B1 Ni6 Sn2 in No. 225 | HSE12 | calculated VBM–CBM gap 0.00 eV
Cu2CdPbSTe3 in Cm, on the lattice of Cu2CdGeSTe3 | hybrid DFT (HSE06) (remark: doubtful) | calculated VBM–CBM gap 0.38 eV
wurtzite GaAs | hybrid DFT (HSE06) | calculated VBM–CBM gap 1.38 eV [lab value: GaAs (zincblende, F-43m): band gap = 1.42 eV (300 K, spectroscopic ellipsometry)]
As4 Hf3 Mg1 in No. 221 | DFT-PBEsol | calculated VBM–CBM gap 0.00 eV
C2 Y3 in No. 12 | DFT (r2SCAN) | calculated VBM–CBM gap 0.00 eV
Mg2 O3 Zn1 in No. 129, +3% uniaxial strain along [100], other dimensions held | vdW-DF2 | calculated VBM–CBM gap 1.93 eV
In1 Tm2 in No. 194 | HISS | calculated VBM–CBM gap 0.00 eV
YAgSe2 in C2/m, +1% biaxial strain in the (010) plane, other dimensions held | HSE12 | calculated VBM–CBM gap 2.99 eV
Mn6FeCoNi4 in I4/mmm | AM05 | calculated VBM–CBM gap 0.00 eV
Cl4 K3 Rb1 in No. 65 | hybrid DFT (HSE06) | calculated VBM–CBM gap 6.42 eV
SnPb2O4 in P1, +1.5% biaxial strain in the (001) plane | PBE0 | calculated VBM–CBM gap 3.48 eV
Ag1 Al1 Se2 in No. 156 | DFT-PBEsol | calculated VBM–CBM gap 0.89 eV [lab value: Ag1 Al1 Se2 (chalcopyrite, I-42d): band gap = 2.55 eV]
Au2 Cd1 S3 Se1 Sn1 in No. 8 | HISS | calculated VBM–CBM gap 1.36 eV
Cu2 Nb1 Si4 Ta1 in No. 99 | hybrid DFT (HSE06) | calculated VBM–CBM gap 0.00 eV
GaBNAs in P-6m2 | PBE0 | calculated VBM–CBM gap 1.22 eV
GeC in P42/mnm | DD-r²SCANH | calculated VBM–CBM gap 3.23 eV
Cs1 H2 K1 in No. 160, on the lattice of RbKH2 | hybrid DFT (HSE06) | calculated VBM–CBM gap 3.68 eV
sanmartinite (ZnWO₄), +2.4% uniaxial strain along [001], other dimensions held | hybrid DFT (HSE06) | calculated VBM–CBM gap 4.41 eV
Mg1 Na1 P1 in No. 129 | r²SCANh | calculated VBM–CBM gap 2.80 eV
Hg6 S1 Se4 Te1 in No. 156 | r²SCAN+rVV10 | calculated VBM–CBM gap 0.00 eV
La2 Mn2 O3 S2 in No. 139 | DFT (r2SCAN) (remark: not the ground state) | calculated VBM–CBM gap 0.56 eV
B8 MgTe, +3% biaxial strain in the (11-20) plane, other dimensions held | HISS+SOC | calculated VBM–CBM gap 1.53 eV [lab value: unstrained MgTe (F-43m): band gap = 3.6 eV]
rock-salt InN, +3% uniaxial strain along [110], other dimensions held | DFT-PBEsol | calculated VBM–CBM gap 0.00 eV [lab value: unstrained InN (P63mc): band gap = 0.7 eV (300 K, direct)]
A15 Nb₃Si, +1% uniaxial strain along [110] | hybrid DFT (HSE06) | calculated VBM–CBM gap 0.00 eV [lab value: unstrained Nb3Si (Pm-3n): band gap = 0 eV (a metal, no gap)]
Nb6NiGa in Pm-3 | DFT (LDA) | calculated VBM–CBM gap 0.00 eV
Ge2 Se8 Si1 Sn1 in No. 81 | DFT (LDA) | calculated VBM–CBM gap 1.35 eV
Ca1 N2 in No. 139 | hybrid DFT (HSE06) | calculated VBM–CBM gap 0.00 eV
Hf1 Mo1 N3 Ti1 in No. 164 | hybrid DFT (HSE06) | calculated VBM–CBM gap 0.00 eV
Mo3 V2 in No. 166 | GAM | calculated VBM–CBM gap 0.00 eV
Au4 Cu2 Ga1 in No. 139 | DFT (r2SCAN) | calculated VBM–CBM gap 0.00 eV
O3 Ti1 Zn1 in No. 2 | HISS | calculated VBM–CBM gap 5.97 eV [lab value: O3 Ti1 Zn1 (R-3): band gap = 3.1 eV]
Ge1 Hf4 Sn3 in No. 215, on the lattice of Pb4GeSn3 | AM05 (remark: doubtful: the gap is so narrow that the bands may be crossed or inverted) | calculated VBM–CBM gap 0.14 eV